Calculated properties

Within r2SCAN, B2 RhGa (Pm-3m) is found to have a shear modulus μ of 77 GPa and an elastic modulus of 206 GPa.
GeS<sub>4</sub>Si (#82) was studied in r²SCAN+rVV10, where its shear modulus μ equals 20 GPa and its elastic modulus equals 49 GPa.
the tantalum selenide TaSe<sub>4</sub> (#124) was studied in r²SCAN+rVV10, where its shear modulus μ equals 41 GPa and its elastic modulus equals 100 GPa.
intermetallic BaLaBi (#139) was studied in r2SCAN, where its shear modulus μ equals 16 GPa and its elastic modulus equals 42 GPa.
B<sub>4</sub>C (#8) was studied in r²SCAN+rVV10, where its shear modulus μ equals 212 GPa and its elastic modulus equals 494 GPa. In experiments on B4C (rhombohedral boron carbide, R-3m), the shear modulus is 195.7 GPa (ceramic, 300 K, resonant ultrasound spectroscopy). In experiments on B4C (rhombohedral, R-3m), the Young's modulus is 450 GPa (293 K).
intermetallic Li<sub>2</sub>PdIn (#216) was studied in PBEsol, where its shear modulus μ equals 23 GPa and its elastic modulus equals 61 GPa.
intermetallic AgAu<sub>7</sub> (#225) was studied in r2SCAN, where its shear modulus μ equals 14 GPa and its elastic modulus equals 40 GPa.
the rubidium lithium gallium fluoride Rb<sub>2</sub>LiGaF<sub>6</sub> (#166) was studied in r2SCAN, where its shear modulus μ equals 26 GPa and its elastic modulus equals 67 GPa.
Within r2SCAN, the magnesium copper silicide Mg<sub>6</sub>Cu<sub>16</sub>Si<sub>7</sub> (#225) is found to have a shear modulus μ of 65 GPa and an elastic modulus of 165 GPa.
fluorite-type Ga<sub>2</sub>Pt was studied in r2SCAN, where its shear modulus μ equals 24 GPa and its elastic modulus equals 69 GPa.
Ba2CoO4 (P21/c) was studied in r²SCAN+U, where its shear modulus μ equals 31 GPa and its elastic modulus equals 81 GPa.
CCdTi<sub>2</sub> MAX phase was studied in r2SCAN, where its shear modulus μ equals 70 GPa and its elastic modulus equals 178 GPa.
Within r²SCAN+rVV10, LiPt (P-6m2) is found to have a shear modulus μ of 58 GPa and an elastic modulus of 151 GPa.
Within r2SCAN, Cu2NiO3 (I4/mmm) is found to have a shear modulus μ of 51 GPa and an elastic modulus of 135 GPa.
Within r²SCAN+rVV10, the potassium palladium sulfide K<sub>2</sub>Pd<sub>3</sub>S<sub>4</sub> (#70) is found to have a shear modulus μ of 12 GPa and an elastic modulus of 32 GPa.
Within r2SCAN, the thorium lead carbide Th<sub>2</sub>PbC (#194) is found to have a shear modulus μ of 35 GPa and an elastic modulus of 93 GPa.